First-principles data

compound  space group  case  functional  remark  result  measured
LiAuGe2Cl6  R-3, rhombohedral  -  r2SCAN  with spin-orbit coupling  energy relative to competing phases 46 meV per atom  -
Mg2Ti6Zn(001)  I4/mmm, tetragonal  -  r²SCAN+rVV10  -  specific surface energy 1.47 J/m^2  -
ordered Hf0.25Zr1.75O3S  P2221, orthorhombic  -  r²SCAN, harmonic  -  lowest optical phonon frequency ω_opt(Γ) in r2SCAN (< 0 if imaginary) 46 cm-1; ω_max(Γ) (r2SCAN, no LO-TO splitting) 720 cm-1; min. cell-doubling phonon freq. (r2SCAN, imaginary as negative) 22 cm-1; largest imaginary phonon frequency (r2SCAN, given as negative, 0 if none) 0 cm-1; maximum phonon frequency (r2SCAN) 727 cm-1; average phonon frequency (r2SCAN) 338 cm-1  -
LaMgIO6  P312, trigonal  temperature: 300  HSE06  -  component of the lattice thermal conductivity tensor along c at 300 K (DFT-HSE06, BTE) 6.44 W m-1 K-1  -
MgHfO2  R3m, rhombohedral  -  r2SCAN  -  bulk modulus B0 194 GPa  -
YBi3O6  Ia-3, cubic  -  HSE06  -  calculated band gap 3.57 eV  -
tolbachite (CuCl2)  -  -  r²SCAN+rVV10  -  cell volume per atom 21.2 Å3/atom  volume = 21.92 Å³/atom (diffraction)
WRh  P4/mmm, tetragonal  -  r2SCAN  -  formation enthalpy -0.16 eV atom⁻¹  -
ScTiAu4  P4/mmm, tetragonal  -  r2SCAN  -  shear modulus 50 GPa; elastic modulus (E) 135 GPa  -
KPOF5  P-1, triclinic  -  HSE06  -  calculated band gap 6.72 eV  -
NbMoN2  P-6m2, hexagonal  -  r2SCAN  -  shear modulus 197 GPa; elastic modulus (E) 497 GPa  -
CaBi2Te4  R-3m, rhombohedral  -  r²SCAN+rVV10  -  shear modulus 19 GPa; elastic modulus (E) 47 GPa  -